compound; symmetry; case; expt.; theory; remark; result
Cs2NbF6; P-3m1; neutral Cs self-interstitial, 27-atom cell, chemical potentials of the pure elements; -; DFT (PBE); doubtful; E_form 2.1 eV
ordered Sr0.5Ca0.5TiO3; -; (100) thin film, approximately 8 Å thick, with S on the outermost O sites; -; PBE0+D3(BJ); -; calculated min. direct gap 3.165 eV
ZrCuSi2; P4/nmm; -; -; DFT (PBE); doubtful; D(E) averaged from about 0.4 eV below to about 0.4 eV above EF 0.352 states/eV per atom
zinc-blende GaAs; F-43m; Ge substituting for Ga, 1 in 16; -; DFT (PBE); -; "unit-cell edge length a 5.789 angstrom; average distance from the dopant site to its 4 nearest neighbors 2.537 angstrom; volumetric strain based on volume per atom 1.127 %"
ScCdInO4; R3m; (11-20) surface plane, 6.8 Å thick film; -; DFT (PBE); -; electron affinity (EA) 3.6 eV
GdYSb2; R-3m; (11-20) surface plane, 4.4 Å thick film; -; r²SCAN+D3(BJ); -; electron affinity (EA) 3.8 eV
perovskite YCrO3; -; (001) surface plane, 7.8 Å thick film; -; DFT (PBEsol); not the ground state; largest local spin magnetic moment μ_spin 2.234 μ_B
antiperovskite Sc3AlC; Pm-3m; -; a = 4.48 Å (perovskite); DFT (PBEsol); -; unit-cell edge length a 4.471 angstrom
3C-GaP; -; (110) surface plane, 11.7 Å thick film; ionisation energy 6.01 eV ((110) face); PBE+D3; -; ionisation energy 5.2 eV
A15 Nb3Ge; Pm-3n; -; -; DFT (PBEsol); -; D(E) averaged from about 0.4 eV below to about 0.4 eV above EF 1.110 states/eV per atom
Ag; Fm-3m; -; band gap 0 eV (a metal, no gap); DFT (r2SCAN); -; calculated band gap 0.0 eV
ordered Hg0.5Mg0.5Se; P3m1; -; -; DFT (PBEsol); doubtful: the gap is so narrow that the bands may be inverted; electron band mass 0.04 m0
bcc In; -; (110) surface plane, 16.2 Å thick film; In (I4/mmm): mean surface energy 0.63 J/m² (generally measured just below melting point); DFT (LDA); doubtful: it includes the strain energy of another functional's geometry; surface energy 0.5 J/m^2
LiInO2; R-3m; -; -; DFT (LDA); doubtful; directional harmonic mean hole mass ⟨1/mh*⟩⁻¹ 1.071 m0
Al2S3; Cc; neutral Al vacancy (site 2 of 2), S-rich limit, 30-atom supercell; -; r²SCAN+D3(BJ)-ATM; doubtful: it includes the strain energy of another functional's geometry; E_form 2.5 eV
ordered Cd0.5Hg0.5Se0.25Te0.75; R3m; (11-20) surface plane, 11.6 Å thick film; -; DFT (r2SCAN); -; electron affinity (EA) 4.5 eV
SiGeCO2; C222_1; -; -; HSE06@PBE; -; calculated band gap 3.4 eV
ordered Cd0.5Zn0.5S; R3m; (11-20) surface plane, 5.9 Å thick film; -; DFT (PBEsol); -; surface energy 0.5 J/m^2
SrMn2As2; P-3m1; (11-20) surface, 7.9 Å film; -; DFT (PBEsol); not the ground state; magnetization M 1.1 Bohr magnetons per atom
ordered In0.4Al0.6P0.4As0.6; R3m; (11-20) surface plane, 8.1 Å thick film; -; DFT (LDA); -; surface energy 0.8 J/m^2
PbS; -; (110) thin film, approximately 8 Å thick, with Ge on the outermost Pb sites; -; rev-vdW-DF2; -; electron affinity (EA) 4.7 eV
InI; Cmcm; (100) surface plane, 9.5 Å thick film; -; PBE0@PBE; -; electron affinity (EA) 3.0 eV
MgO; F-43m; -; MgO (phase not stated): density 3.5995 g/cm³ (77.4 K); DFT (r2SCAN); -; "unit-cell edge length a 4.558 angstrom; density 2.827 g/cm³; avg. NN distance rNN 1.974 angstrom; minimum atomic pair distance r_min 1.974 angstrom"
Zr2Al; I4/mcm; neutral Al vacancy, 24-atom supercell; -; DFT (PBE); -; "average outward relaxation of the first-neighbor shell around the defect 0.000 angstrom; maximum host-atom displacement Δr_max 0.031 angstrom"
Sc2GaN3; Cmc2_1; -; -; DFT (PBEsol); -; calculated band gap 0.9 eV
Ga5N2P2As; R3m; -; -; DFT (r2SCAN); -; calculated band gap 0.0 eV
HfNb3N4; P-6m2; neutral N vacancy (next to 6 Nb), 32-atom cell, chemical potentials of the pure elements; -; DFT (PBEsol); -; E_form 3.3 eV
GeSb2S2Te2; R3m; two-dimensional (2D) nanosheet, 1 layer thick; -; DFT (r2SCAN); doubtful; electron affinity (EA) 4.9 eV
rhombohedral BaTiO3; R3m; -; a = 5.654, c = 6.953 Å (diffraction); DFT (PBE); -; "unit-cell edge length a 5.727 angstrom; lattice parameter c 7.070 angstrom"
GaAlNP; R3m; (11-20) surface plane, 3.5 Å thick film; -; DFT (PBE); -; surface energy 0.4 J/m^2
SnPt2SSe5; Cm; sheet, 2 layers; -; PBE+D3(BJ); doubtful; ionisation energy 5.5 eV
Ag2F; P-3m1; (11-20) surface, 7.2 Å film; -; DFT (LDA); -; surface energy 1.0 J/m^2